Computed values

| formula | symmetry | case | theory | remark | result | measured |
|---|---|---|---|---|---|---|
| SiC | P-6m2 | - | GFN1-xTB (tight binding) | - | average DOS within approximately ±0.2 eV of the Fermi level 0.404 states/eV per atom; mean carrier speed at the Fermi energy 5.698 10⁵ m/s; relative energy vs. the sphalerite-type polymorph 1372 meV per atom | - |
| InCu2Hf | Fm-3m | - | LDA | - | average DOS within approximately ±0.2 eV of the Fermi level 0.313 states/eV per atom; mean carrier speed at the Fermi energy 7.400 10⁵ m/s | - |
| VTiC2 | P4/mmm | - | GGA-PBEsol | - | average DOS within approximately ±0.2 eV of the Fermi level 0.408 states/eV per atom; mean carrier speed at the Fermi energy 4.461 10⁵ m/s; Voigt–Reuss–Hill shear modulus 217.4 GPa; polycrystalline Young's modulus (Hill) 524.0 GPa; elastic constant C11 570.4 GPa; elastic constant C12 191.7 GPa | - |
| NiZr2 | I4/mcm | +2.4% axial strain in the [100] direction | r²SCAN | - | average DOS within approximately ±0.2 eV of the Fermi level 0.953 states/eV per atom; strain energy per atom 1.839 meV per atom; stress along the uniaxial loading direction (positive for tension) 1.278 GPa | - |
| fcc Hf | - | - | r²SCAN | - | average DOS within approximately ±0.2 eV of the Fermi level 1.344 states/eV per atom; mean carrier speed at the Fermi energy 4.634 10⁵ m/s; polarization-averaged intraband plasma energy 6.101 eV; bulk resistivity × MFP, directional mean 6.772 10⁻¹⁶ Ω m² | - |
| PtGe | P63mc | - | r²SCAN | doubtful | average DOS within approximately ±0.2 eV of the Fermi level 0.302 states/eV per atom; mean carrier speed at the Fermi energy 6.344 10⁵ m/s | - |
| NbW | Pm-3m | - | r²SCAN | - | average DOS within approximately ±0.2 eV of the Fermi level 0.608 states/eV per atom | - |
| AlCu2Ru | Fm-3m | - | r²SCAN | - | average DOS within approximately ±0.2 eV of the Fermi level 0.601 states/eV per atom; mean carrier speed at the Fermi energy 3.767 10⁵ m/s; elastic constant C11 183.6 GPa; elastic constant C12 192.2 GPa; elastic constant C44 111.3 GPa | - |
| dhcp Ag | - | - | optB86b-vdW | - | average DOS within approximately ±0.2 eV of the Fermi level 0.275 states/eV per atom; mean carrier speed at the Fermi energy 13.66 10⁵ m/s | - |
| antiperovskite InTi3C | - | at the lattice parameters of Ti3AlC | LDA | - | average DOS within approximately ±0.2 eV of the Fermi level 0.640 states/eV per atom | - |
| rutile-type IrO2 | - | +2.4% biaxial strain parallel to (001), zero out-of-plane strain | BLYP | - | average DOS within approximately ±0.2 eV of the Fermi level 0.610 states/eV per atom; strain energy per atom 18.52 meV per atom; average in-plane normal stress (+ tensile, − compressive) 10.70 GPa | - |
| A15 V3Ir | Pm-3n | - | LAK | - | average DOS within approximately ±0.2 eV of the Fermi level 0.527 states/eV per atom | - |
| SrB2 | P6/mmm | - | PW91 | - | average DOS within approximately ±0.2 eV of the Fermi level 0.491 states/eV per atom; mean carrier speed at the Fermi energy 3.929 10⁵ m/s | - |
| Pt2ZrSi2 | I4/mmm | - | r²SCAN | - | average DOS within approximately ±0.2 eV of the Fermi level 0.622 states/eV per atom | - |
| Ge | - | - | GGA-PBE | doubtful | average DOS within approximately ±0.2 eV of the Fermi level 0.030 states/eV per atom | - |
| Ta2ZrC3 | P-3m1 | - | LAK | - | average DOS within approximately ±0.2 eV of the Fermi level 0.271 states/eV per atom | - |
| HfWCN | P3m1 | on the lattice of NbWCN | r²SCAN | - | average DOS within approximately ±0.2 eV of the Fermi level 0.344 states/eV per atom; mean carrier speed at the Fermi energy 3.789 10⁵ m/s; polarization-averaged intraband plasma energy 3.721 eV; unscreened plasma energy in the basal plane 4.479 eV; bulk resistivity × MFP, directional mean 15.47 10⁻¹⁶ Ω m²; ρλ perpendicular to the c-axis 10.74 10⁻¹⁶ Ω m² | - |
| Fe2LaP2 | I4/mmm | - | GGA-PBEsol | - | average DOS within approximately ±0.2 eV of the Fermi level 0.694 states/eV per atom; Voigt–Reuss–Hill shear modulus 84.97 GPa; polycrystalline Young's modulus (Hill) 210.7 GPa; elastic constant C11 303.2 GPa; elastic constant C12 92.39 GPa; elastic constant C13 98.31 GPa | - |
| CsCl-type CdLa | Pm-3m | - | revTPSS | - | average DOS within approximately ±0.2 eV of the Fermi level 1.267 states/eV per atom; mean carrier speed at the Fermi energy 3.274 10⁵ m/s | - |
| rock-salt ZrN | Fm-3m | -2% biaxial strain parallel to (001) | r²SCAN | - | average DOS within approximately ±0.2 eV of the Fermi level 0.313 states/eV per atom; mean carrier speed at the Fermi energy 10.56 10⁵ m/s; polarization-averaged intraband plasma energy 9.155 eV; unscreened plasma energy in the basal plane 9.259 eV; Drude plasma energy ħω_p along the c axis 8.942 eV; bulk resistivity × MFP, directional mean 6.515 10⁻¹⁶ Ω m² | ZrN (Fm-3m): plasma energy 7.66 eV (film, 295 K, Drude-Lorentz fit to published optical spectra), plasma energy 8.08 eV (film, Drude-Lorentz fit to a published dielectric function), plasma energy 8.07 eV (at room temperature, by spectroscopic ellipsometry, on an epitaxial film) |
| SnPtO2 | R-3m | at the lattice parameters of PtCoO2 | GGA-PBEsol | - | average DOS within approximately ±0.2 eV of the Fermi level 0.342 states/eV per atom; mean carrier speed at the Fermi energy 4.987 10⁵ m/s | - |
| 1T-LiTiS2 | P-3m1 | - | r²SCAN | - | average DOS within approximately ±0.2 eV of the Fermi level 0.534 states/eV per atom; mean carrier speed at the Fermi energy 3.590 10⁵ m/s; polarization-averaged intraband plasma energy 3.728 eV; unscreened plasma energy in the basal plane 4.431 eV; Drude plasma energy ħω_p along the c axis 1.563 eV; bulk resistivity × MFP, directional mean 14.73 10⁻¹⁶ Ω m² | - |
| NbTaTi2C4 | P4/mmm | - | GGA-PBEsol | - | average DOS within approximately ±0.2 eV of the Fermi level 0.311 states/eV per atom; Voigt–Reuss–Hill shear modulus 222.2 GPa; polycrystalline Young's modulus (Hill) 535.5 GPa; elastic constant C11 589.3 GPa; elastic constant C12 200.5 GPa; elastic constant C13 114.9 GPa | - |
| InBAs2 | R3m | at the lattice parameters of GaBAs2 | GGA-PBEsol | - | average DOS within approximately ±0.2 eV of the Fermi level 0.139 states/eV per atom | - |